r2SCAN+SOC predicts that CuKS [Pnma, #62] has a formation energy of -0.9 eV/atom.

MS-B86bl predicts that MoTiSi2 [C2/m, #12] (in the TiNbSi2 lattice) has a density of states within about 0.2 eV of the Fermi level of 0.662 states/eV per atom and a mean Fermi velocity of 4.613 10⁵ m/s.

LDA gives AsP [P-3m1, #164] (remark: doubtful: it relaxed to a cell whose proportions differ from the given one's by over 8%) a density of states within about 0.2 eV of the Fermi level of 0.176 states/eV per atom and a mean Fermi velocity of 8.334 10⁵ m/s.

PET-OMat-S (machine-learned potential) gives SnAs [C2/m] (remark: doubtful: it includes the strain energy of another functional's geometry) a formation energy of 0.0 eV/atom.

HSE12 gives RhCo [Amm2, #38] (remark: doubtful: the cell isn't fully relaxed) a calculated band gap of 0.0 eV.

HISS gives PdNi3Nb4Ta4 [I4mm, #107] a density of states within about 0.4 eV of the Fermi level of 0.629 states/eV per atom and an energy of mixing from TaNbPd and TaNbNi in the P4/nmm structure of 12.86 meV/atom.

rVV10 gives GeTe (germanium(II) telluride) [Pnma, #62] a volume of 29 Å³/atom. When GeTe (Fm-3m) is measured, the volume is 27.16 Å³/atom (diffraction).

r2SCAN+SOC gives GeO2 (germanium(IV) oxide) [Ima2, #46] (ε_[100] = +2%, uniaxial) an energy relative to the unstrained cell of 1.238 meV/atom and a uniaxial stress, positive in tension of 1.099 GPa.

GW (G0W0@PBEsol) predicts that ordered MgS0.2Se0.2Te0.6 [R3m, #160] has a calculated band gap of 2.8 eV.

r2SCAN+SOC predicts that ordered Cs0.25Rb0.75CaAs0.5Sb0.5 [I4mm, #107] has a volume of 39 Å³/atom.

r2SCAN50 gives ordered AgIn0.5Al0.5SSe [P1, #1] a volume of 24 Å³/atom.

HSE06 predicts that Ru2HfSi2 [I4/mmm, #139] has a calculated band gap of 0.0 eV.

r²SCAN predicts that La2Hf2O5Se2 [I4/mmm] has a hole mass (harmonic mean over directions) of 0.583 m_e.

OFR2 gives full-Heusler AlFe2Nb ((110) plane strained biaxially by -1%) a volume of 12 Å³/atom.

PBEsol predicts that Mn3BeO6 [R3, #146] has an elastic constant C44 of 67.58 GPa, a largest spin moment on one atom of 3.352 μB, a Poisson's ratio (Hill average) of 0.207, a longitudinal speed of sound in a polycrystal of 6.984 km/s, a transverse speed of sound in a polycrystal of 4.245 km/s and an elastic Debye temperature of 671.9 K.

SevenNet-l3i5 (machine-learned potential) predicts that ZnSr2S2F2 [P-4m2, #115] has a volume of 20 Å³/atom.

r²SCAN predicts that ordered Mg0.25Zn0.75S0.5Te0.5 [R3m, #160] has a lowest optical phonon at the zone centre (negative if imaginary) of 31.36 cm⁻¹, a mean lattice thermal conductivity at 300 K of 5.855 W/(m K), a lattice thermal conductivity across the c axis at 300 K of 6.536 W/(m K) and a mean lattice thermal conductivity at 300 K with a single isotope of each element of 6.034 W/(m K).

PET-MAD-S 1.6 (machine-learned potential) predicts that ordered In0.6Al0.4P0.6As0.4 [Imm2, #44] ((001) plane strained biaxially by -1%) has an energy relative to the unstrained cell of 1.480 meV/atom and a mean in-plane stress, positive in tension of -0.976 GPa.

DD-RSH-CAM predicts that Sn2Ba3O7 [Cmmm, #65] ((001) plane strained biaxially by -1%) has a calculated smallest direct gap of 5.019 eV.

r2SCAN+SOC predicts that PdMn2Sc3 [P4/mmm, #123] has a density of states within about 0.2 eV of the Fermi level of 0.997 states/eV per atom, a largest spin moment on one atom of 3.794 μB and a largest orbital moment on one atom, in size of 0.006 μB.

rMGGAC gives Ba2Sb [I4/mmm, #139] (ε_[110] = -1%, uniaxial) (remark: doubtful) a density of states within about 0.2 eV of the Fermi level of 0.396 states/eV per atom.

LDA (VWN) predicts that Zr2AlN [C2/m] has a density of states within about 0.4 eV of the Fermi level of 0.381 states/eV per atom.

r²SCAN predicts that NaLi3Be2TeS3 [Cm] (remark: doubtful) has a mean electron effective mass of 0.79 m_e.

r²SCAN predicts that Tl2Ca2SrAs4 [C2/m, #12] has a density of 5.379 g/cm³, a mean distance to the nearest neighbour of 2.788 Å, a lattice constant a of 14.50 Å, a lattice constant b of 4.334 Å, a lattice constant c of 10.96 Å and a β of the conventional cell of 128.2 °.

PBEsol predicts that NbTa5S6 [P-31m, #162] has a volume of 15 Å³/atom.

r²SCAN predicts that ordered Si0.5Ge0.5 [Fmmm, #69] ((001) plane strained biaxially by -1%) has a lattice constant a of 3.877 Å, a lattice constant b of 9.401 Å, a lattice constant c of 9.777 Å, a density of 3.755 g/cm³, a mean distance to the nearest neighbour of 2.376 Å and a shortest distance from Si to its first shell of neighbours of 2.337 Å.

r2SCAN+D3(BJ)-ATM predicts that HfSc3Ta4Ga4 [I4mm] (-4.5% uniaxial strain along [100]) (remark: doubtful) has an energy relative to the unstrained cell of 35.02 meV/atom.

HSE06 predicts that ordered Hg0.5Zn0.5Se0.75Te0.25 [Cm, #8] ((001) plane strained biaxially by -2.4%) has a calculated band gap of 0.7 eV.

PBEsol predicts that HgCd3BeTe5 [P1, #1] has a mean electron effective mass of 0.07 m_e.

PET-MAD-S 1.6 (machine-learned potential) predicts that RuTi4 [I4/m, #87] (remark: without LO-TO splitting) has a highest zone-center phonon frequency of 280 cm-1.

r²SCAN gives GaZrSc2C [P4/mmm, #123] a density of states within about 0.2 eV of the Fermi level of 0.376 states/eV per atom.

rev-vdW-DF2 gives GaBr2I [C2/m, #12] a calculated band gap of 1.4 eV.